Simulation summary

In3Ga2NSb4 (Imm2) by PET-MAD-S 1.6 (machine-learned potential) → lowest optical phonon at the zone centre (negative if imaginary) -189.8 cm⁻¹
monoclinic GeSi13 (Cm, monoclinic), -1.6% [010] uniaxial strain by DFT-PBEsol → volume 20.1 Å³ per atom
rhombohedral CuScSeTe (R3m, rhombohedral), -3% [11-20] uniaxial strain by DFT-PBEsol → volume 26.1 Å³ per atom
trigonal Ta4Nb2C3 (P3m1, trigonal) by DFT-HSE06 → bulk modulus 270 GPa
monoclinic Zn8S6TeSe (Pm, monoclinic) by DFT-HSE06 → theoretical smallest direct gap 2.894 eV, median energy of the optical transitions 7.011 eV
cubic TlNiF3 (Pm-3m, cubic), using the TlPdF3 cell parameters by DFT-r2SCAN → Poisson's ratio (Hill average) 0.264, longitudinal speed of sound in a polycrystal 3.419 km/s, transverse speed of sound in a polycrystal 1.937 km/s, elastic Debye temperature 256.6 K
monoclinic C10H8N2S2 (P21/c, monoclinic), under 2 GPa by GW (G0W0@r2SCAN) → theoretical band gap 4.42 eV
triclinic C10H12N2O4 (P-1, triclinic) by HSE06+D3 → lattice constant a 4.898 Å, lattice constant b 6.295 Å, lattice constant c 8.137 Å, density 1.526 g/cm³, mean distance to the nearest neighbour 1.132 Å [experimental value: a = 4.954, b = 6.419, c = 8.418 Å (single crystal, 294 K, single-crystal X-ray diffraction, on the paper's own axes)]
trigonal SnZr2Se3Te3 (P3m1, trigonal) by rev-vdW-DF2 → energy of formation -0.79 eV per atom
cubic NbCo2Ge (Fm-3m, cubic) by DFT-r2SCAN → energy of formation -0.23 eV per atom
AcRuCoO6 (P312) by vdW-DF2 → theoretical band gap 0.00 eV
tetragonal MnFeNi4Ga2 (P4/mmm, tetragonal) by DFT (LDA) (remark: without LO-TO splitting) → top optical phonon 297 cm⁻¹
cubic NbPt7 (Fm-3m, cubic) by PET-OMat-S (machine-learned potential) → shear modulus (Hill average) 72.99 GPa, Young's modulus (Hill average) 198.7 GPa, elastic constant C11 305.7 GPa, elastic constant C12 205.5 GPa, elastic constant C44 93.92 GPa, Poisson's ratio (Hill average) 0.361
monoclinic RuCuAl4 (C2/m, monoclinic) by HSE12s → density of states within about 0.2 eV of the Fermi level 0.181 states/eV per atom
tetragonal CoNi3Cu3 (I4mm, tetragonal) by MACE-MPA-0 (machine-learned potential) → shear modulus (Hill average) 71.62 GPa, Young's modulus (Hill average) 188.2 GPa, elastic constant C11 296.8 GPa, elastic constant C12 70.63 GPa, elastic constant C13 138.1 GPa, elastic constant C33 230.7 GPa
MnCo2In (Fm-3m), on the lattice of MnCo2Al by DFT-r2SCAN → net moment 1.15 μB per atom
hexagonal PtAu5 (P-62m, hexagonal), -1% [1-100] uniaxial strain by DFT-r2SCAN (remark: doubtful) → energy relative to the unstrained cell 0.854 meV/atom
orthorhombic RuPt2NiAl4 (Cmmm, orthorhombic), biaxial ε_∥ = +2%, (010) plane by DFT-PBEsol → density of states within about 0.2 eV of the Fermi level 0.455 states/eV per atom, energy relative to the unstrained cell 4.213 meV/atom, mean in-plane stress, positive in tension 1.708 GPa
Co2Al3 (I4/mmm), at 4.5 GPa by DFT (LDA) → net moment 0.09 μB per atom
tetragonal magnesium boronitride (Mg3BN3) (P4/mmm, tetragonal) by MS1 → theoretical smallest direct gap 0.838 eV
monoclinic Ta5Mn2 (C2/m, monoclinic) by DFT-r2SCAN → density 15.16 g/cm³, mean distance to the nearest neighbour 2.663 Å, lattice constant a 10.20 Å, lattice constant b 3.111 Å, lattice constant c 7.090 Å, β of the conventional cell 98.88 °
cubic Cu7Cd (Fm-3m, cubic) by DFT (LDA) → density of states within about 0.2 eV of the Fermi level 0.314 states/eV per atom
tetragonal CrPdNi6 (P4/mmm, tetragonal) by DFT-PBEsol → volume 11.0 Å³ per atom
monoclinic CaFeOSe (P21, monoclinic) by DFT-PBEsol (remark: doubtful) → hole mass (harmonic mean over directions) 3.568 m_e